{"compound": "orthorhombic ordered Ta0.5Nb0.5As0.5P0.5", "space_group": "Imm2, no. 44", "system": "[100] axis strained uniaxially by -1%", "method": "DFT (PBE)", "volume per atom [A^3/atom]": 16.7}
{"compound": "trigonal TiS2", "space_group": "P-3m1, no. 164", "system": "biaxially strained by +1.5% in the (0001) plane", "method": "GFN1-xTB (tight binding)", "remark": "doubtful: it relaxed to a cell whose proportions differ from the given one's by over 8%", "volume per atom [A^3/atom]": 17.7, "observed": "unstrained TiS2 (P-3m1): volume 18.96 Å³/atom (diffraction)"}